DFT results

Task: estimate the HSE06@PBE result for Sr2PdO3 (No. 71) (-0.75% biaxial strain in the (100) plane).
Answer: calculated energy band gap 1.95 eV

Q: What does MACE-MPA-0 (machine-learned potential) give for Sr2BiNbO6 (P4/mmm)?
A: The cell volume per atom is 15.6 Å3/atom.

Q: What does HSE06 give for α-cristobalite SiO2 (P41212)?
A: The calculated minimum direct band gap is 7.396 eV.
Measurements on SiO2 (P42/mnm) find an optical gap of 8.75 eV (single crystal, 290 K, optical absorption threshold).

Task: estimate the PBEsol result for Mg2CdZn2S5 (No. 44).
Answer: E_form -1.02 eV per atom

Q: What does RPBE give for InAl5P6 (No. 156)?
A: The calculated minimum direct band gap is 1.990 eV.

Task: estimate the PBEsol result for InGa2Al2P5 (No. 160) (on the lattice of InGa2Al2As5).
Answer: mean distance to the closest neighbouring atom 2.463 angstrom and avg. NN distance at the P site (4 neighbors) 2.494 angstrom

Task: estimate the AM05 result for CoPt2Ni (No. 47) (-4.5% biaxial strain in the (001) plane, other dimensions held).
Answer: D(E) averaged from about 0.2 eV below to about 0.2 eV above EF 1.257 states/eV per atom, mean magnitude of the group velocity on the Fermi surface 3.110 10⁵ m/s, spin polarisation near the Fermi level -18.54 % and maximum atom-resolved spin moment 1.617 Bohr magnetons

Task: estimate the LDA result for Mg3ZnO4 (No. 221).
Answer: cell volume per atom 9.1 Å3/atom

Q: What does PBE give for MgZnAl4O8 (Cm) (-1.5% biaxial strain in the (001) plane)?
A: The reciprocal of the direction-averaged inverse hole effective mass is 3.409 m0, the strain energy per atom is 3.925 meV atom⁻¹ and the mean biaxial stress (tension positive) is -4.000 GPa.

Q: What does HSEsol give for YAlN2 (No. 166)?
A: The calculated energy band gap is 1.70 eV.

Q: What does PBE give for Ru2PtNiSi4 (Pm)?
A: The lattice constant a is 5.534 angstrom, the b is 3.119 angstrom, the cell length c is 6.336 angstrom, the mass per unit volume is 8.627 g/cc, the mean distance to the closest neighbouring atom is 2.391 angstrom and the cell angle beta (conventional cell) is 90.22 °.

Task: estimate the r2SCAN+D3(BJ) result for Mo3ReS8 (No. 25) (-0.8% biaxial strain in the (010) plane).
Answer: maximum distance from Re to its first-shell neighbors 2.399 angstrom and lattice strain Δd/d0 of the (010) planes 0.423 %

Q: What does PBEsol give for Mn3PtTe4 (No. 12) (spins alternating (010) planes)?
A: The magnetic moment per atom is 0.00 μB per atom.

Task: estimate the GW (G0W0 from PBE) result for β-NaS (+1% biaxial strain in the (0001) plane, other dimensions held).
Answer: calculated energy band gap 2.99 eV

Q: What does HSE06@PBE give for In2Al5BN8 (No. 156) (at 3 GPa)?
A: The calculated minimum direct band gap is 2.109 eV.

Task: estimate the PBE result for MgCdZn4O6 (No. 10) (-1.6% biaxial strain in the (001) plane).
Answer: strain energy per atom 5.456 meV atom⁻¹ and mean biaxial stress (tension positive) -4.971 GPa

Q: What does PBE give for Ga5ScN6 (No. 146) (on the lattice of Ga5AlN6)?
A: The calculated energy band gap is 2.68 eV.

Task: estimate the PBEsol result for Ga5AlAs6 (No. 156) (+2.4% biaxial strain in the (0001) plane, other dimensions held) (remark: doubtful: the gap is so narrow that the bands may be crossed or inverted).
Answer: calculated minimum direct band gap 0.136 eV

Task: estimate the PBEsol result for BeZnO2 (No. 156) (+1.5% biaxial strain in the (0001) plane, other dimensions held).
Answer: relative permittivity εr (electronic contribution, averaged over directions) 3.918, mean long-wavelength refractive index 1.979 and birefringence Δn (ne − no) 0.045

Task: estimate the PBE+D4 result for In4Se3S (No. 156) (-2% biaxial strain in the (0001) plane).
Answer: calculated minimum direct band gap 0.757 eV

Task: estimate the PBE result for In2ScAlN4 (No. 8).
Answer: avg. NN distance at the Sc site (4 neighbors) 2.119 angstrom

Q: What does Stillinger-Weber (force field) give for Cd3ZnTe2Se2 (Amm2) (-1.2% uniaxial strain along [001])?
A: The cell volume per atom is 29.2 Å3/atom.

Task: estimate the r2SCAN result for calcite-type InBO3 (R-3c) (-1.5% biaxial strain in the (10-10) plane).
Answer: conduction-band effective mass 0.45 m0

Q: What does LDA give for CuGaO2 (No. 156) (remark: doubtful: it includes the strain energy of another functional's geometry)?
A: The E_form is -1.25 eV per atom.